Computed values

MnRbSe2O6 (P63mc) | PBE+U | unit-cell edge length a: 5.616 Å | lattice parameter c: 12.71 Å
AlW (Cmmm) | r2SCAN | unit-cell edge length a: 3.263 Å | b lattice parameter: 4.361 Å | lattice parameter c: 4.269 Å | density ρ: 11.52 g/cm³ | ⟨dNN⟩: 2.687 Å
Al2Mg3N4 (C2/c) | r2SCAN | unit-cell edge length a: 9.878 Å | b lattice parameter: 7.230 Å | lattice parameter c: 5.435 Å | density ρ: 3.129 g/cm³ | ⟨dNN⟩: 1.971 Å | β angle of the conventional unit cell: 90.19 degrees [observed: Al2Mg3N4 (hexagonal): density = 3.05 g/cm³]
VZr2HfN4 (Pmm2), -1.2% uniaxial strain along [010] | PBE | unit-cell edge length a: 3.186 Å | b lattice parameter: 4.461 Å | lattice parameter c: 6.343 Å | density ρ: 8.617 g/cm³ | ⟨dNN⟩: 2.204 Å | distance from hafnium to the closest atom in its first coordination shell: 2.183 Å
PbZrO3 (Amm2), -1.6% biaxial strain in the (001) plane | r2SCAN | unit-cell edge length a: 4.072 Å | b lattice parameter: 5.801 Å | lattice parameter c: 6.114 Å | density ρ: 7.966 g/cm³ | ⟨dNN⟩: 2.092 Å | distance from zirconium to the closest atom in its first coordination shell: 2.011 Å [observed: PbZrO3 (Amm2): a = 4.134, b = 5.89, c = 5.897 Å (diffraction, on the paper's own axes); unstrained PbZrO3 (Pbam): density = 8.3 g/cm³]
ordered Ge0.375Si0.625 (P3m1), -3% biaxial strain in the (0001) plane | PBE | unit-cell edge length a: 3.809 Å | lattice parameter c: 13.10 Å | density ρ: 3.613 g/cm³ | ⟨dNN⟩: 2.362 Å | distance from germanium to the closest atom in its first coordination shell: 2.367 Å | longest center-to-vertex distance in the Ge coordination polyhedron: 2.432 Å
V2Ag2CaO7 (I4/mmm) | PBE+U | unit-cell edge length a: 3.817 Å | lattice parameter c: 20.66 Å
BaSrZr2O6 (Amm2) | PBEsol | unit-cell edge length a: 8.317 Å | b lattice parameter: 5.884 Å | lattice parameter c: 5.898 Å | density ρ: 5.792 g/cm³ | ⟨dNN⟩: 2.212 Å
Mo2Si5C7 (R3m), +1% biaxial strain in the (0001) plane | PBEsol | unit-cell edge length a: 3.122 Å | lattice parameter c: 55.37 Å | density ρ: 4.437 g/cm³ | ⟨dNN⟩: 1.918 Å | distance from silicon to the closest atom in its first coordination shell: 1.889 Å | longest center-to-vertex distance in the Si coordination polyhedron: 1.915 Å
AlGa2BP4 (Pm), -4.5% biaxial strain in the (001) plane | PBEsol | unit-cell edge length a: 5.826 Å | b lattice parameter: 3.489 Å | lattice parameter c: 6.576 Å | density ρ: 3.740 g/cm³ | ⟨dNN⟩: 2.125 Å | distance from aluminum to the closest atom in its first coordination shell: 2.273 Å
AuLi2Sb (F-43m) | r2SCAN | unit-cell edge length a: 6.544 Å | density ρ: 7.883 g/cm³ | ⟨dNN⟩: 2.834 Å [observed: a = 6.442 Å (fcc, 16 atoms per cell, X-ray diffraction)]
TaSc3O7 (C2221), +1.6% biaxial strain in the (010) plane | PBEsol | unit-cell edge length a: 7.320 Å | b lattice parameter: 9.904 Å | lattice parameter c: 7.178 Å | density ρ: 5.460 g/cm³ | ⟨dNN⟩: 2.021 Å | distance from scandium to the closest atom in its first coordination shell: 2.053 Å